Simulation summary

tetragonal YFe$_{2}$GeP in I4mm, S-on-P substitution, 1-in-5 replacement | PBEsol+DMFT | largest lasting moment of a d shell in the paramagnet 0.213 μB | largest instantaneous moment of a d shell 1.705 μB
trigonal NaRhS$_{2}$ (11-20) surface in P-3m1, d$_{slab}$ = 7.2 Å | GGA-PBEsol | surface energy 1.08 J/m²
cubic BaF2 in Fm-3m, (110) surface, 6.5 Å film | HISS+SOC | calculated band gap 7.88 eV [experiment: bulk BaF2 (Fm-3m): band gap 10.5 eV]
SrGe2Br6 in C2/m | rev-vdW-DF2 | volume 32.0 Å³ per atom
cubic MgNi$_{4}$Zn in F-43m, neutral B at an interstitial site, relative to the pure elements, supercell of 24 atoms | HSE (remark: doubtful: it includes the strain energy of another functional's geometry) | defect formation energy 0.40 eV
cubic RhPtSi in F-43m, neutral Pt antisite on the Rh site, relative to the pure elements, supercell of 48 atoms | r²SCAN | defect formation energy -0.01 eV
hcp Ni in P63/mmc | GGA-PBEsol | volume 10.4 Å³ per atom [experiment: Ni (Fm-3m): volume 10.94 Å³/atom (293 K, diffraction)]
monoclinic Sr$_{2}$SiGeF$_{2}$ in Cm | PET-MAD-S 1.6+D3(BJ) (machine-learned potential) | volume 20.1 Å³ per atom
Zr$_{2}$MnRh, thin (110)-oriented layer, ~11 Å thick, outermost Mn replaced by Ti | HSE | calculated band gap 0.00 eV
Ba2SrReO6 in C2/m | GGA-PBEsol | volume 15.4 Å³ per atom
cubic WCr (110) surface in Pm-3m, d$_{slab}$ = 6.4 Å | HSE12 | density of states within about 0.2 eV of the Fermi level 0.565 states/eV per atom
monoclinic RhTeBr in C2/m | PET-OMAD-S+D3(BJ) (machine-learned potential) (remark: doubtful: it relaxed to a cell whose proportions differ from the given one's by over 8%) | volume 22.2 Å³ per atom
trigonal GaAl$_{3}$P$_{2}$As$_{2}$ (11-20) surface in P3m1, d$_{slab}$ = 5.9 Å | HISS (remark: doubtful: it includes the strain energy of another functional's geometry) | surface energy 0.91 J/m²
SrSiAs2, (110) film, about 10 Å thick (on the ordered crystal's own axes) | HSE | calculated band gap 1.70 eV
monoclinic Sc$_{3}$Sb$_{2}$Te in C2/c | GGA-PBEsol | volume 24.5 Å³ per atom
triclinic InGa$_{6}$P$_{7}$ in P1, neutral vacancy on the Ga sublattice (site 2 of 3), calculated in a cell of 28 atoms | LDA | calculated widest gap near the Fermi level 0.999 eV | calculated gap between filled and empty levels 0.000 eV
monoclinic Si$_{2}$S$_{3}$O in C2 | MACE-MPA-0 (machine-learned potential) | volume 21.6 Å³ per atom
cubic Fr$_{3}$IrF$_{6}$ (110) surface in Fm-3m, d$_{slab}$ = 13.6 Å | GGA-PBEsol (remark: doubtful: the cells may differ in a second way, such as a distortion that only some of them made, so their differences needn't come from the stated change) | ionization potential 3.27 eV
cubic TaAlCo$_{4}$ in F-43m | HSE | density of states within about 0.4 eV of the Fermi level 0.569 states/eV per atom
cubic RhCoZnSn in F-43m, Mn-on-Co substitution, 25% Mn-doped | GGA-PBEsol (remark: doubtful) | density of states within about 0.4 eV of the Fermi level 0.574 states/eV per atom | net spin moment of the cell 0.009 μB | largest spin moment on one atom 2.641 μB | spin polarisation near the Fermi level -22.99 %
tetragonal BaPt$_{4}$Al$_{4}$ (100) surface in I4/m, d$_{slab}$ = 8.7 Å | HSE (remark: doubtful) | density of states within about 0.2 eV of the Fermi level 0.435 states/eV per atom
NbAu$_{4}$, thin (0001)-oriented layer, thickness ≈ 12 Å, indexed as {111} in the underlying cubic cell | HSE | work function 4.83 eV
InGa2As3 in Pmm2, Be substituting for Ga (site 1 of 3), 1 in 8 | r²SCAN | calculated widest gap near the Fermi level 0.710 eV | calculated gap between filled and empty levels 0.000 eV
monoclinic SrTlO$_{2}$Br (010) surface in P2$_{1}$/m, d$_{slab}$ = 4.4 Å | HSE03 | electron affinity 2.87 eV
tetragonal USiSe in I4/mmm, neutral B at an interstitial site, calculated in a cell of 30 atoms | GGA-PBEsol | density of states within about 0.4 eV of the Fermi level 1.675 states/eV per atom | spin polarisation near the Fermi level 61.64 % | net spin moment of the cell 17.42 μB | largest spin moment on one atom 1.563 μB
orthorhombic Sr$_{2}$MgRh$_{4}$As$_{3}$ in C222, Al-on-As substitution (4-fold site), 1-in-9 replacement | r²SCAN | substitution energy 0.41 eV
rhombohedral Mn$_{3}$WO$_{6}$ in R-3, Mo-on-W substitution (site 1 of 2), 1-in-4 replacement | AK13 (remark: not the ground state) | onset of strong absorption (10 per μm) 1.103 eV | reflectance at 589 nm 20.54 % | refractive index at 589 nm 2.112 | extinction coefficient at 589 nm 0.973 | refractive index at 193 nm 2.097 | extinction coefficient at 193 nm 0.863
monoclinic In$_{3}$Ti$_{2}$SnO$_{6}$ in C2/m | HSE (remark: doubtful: the cell isn't fully relaxed) | volume 14.7 Å³ per atom
Co2Ni2GeSi3 in Fmm2, (110) surface, 4.4 Å film | HSE (remark: doubtful: it includes the strain energy of another functional's geometry) | surface energy 1.09 J/m²
Y3CoNi2 in P4/mmm, neutral Co-on-Y antisite (next to 8 Ni), 24-atom cell | BEEF-vdW (remark: doubtful) | spin polarisation near the Fermi level -11.40 % | net spin moment of the cell 3.131 μB | largest spin moment on one atom 1.318 μB
Rh2Au3Zn4 in P-3m1 | MS-PBEl | density of states within about 0.4 eV of the Fermi level 0.262 states/eV per atom
cubic calcium hexafluorozirconate (001) surface in Fm-3m, d$_{slab}$ = 8.5 Å | HSE | electron affinity 2.21 eV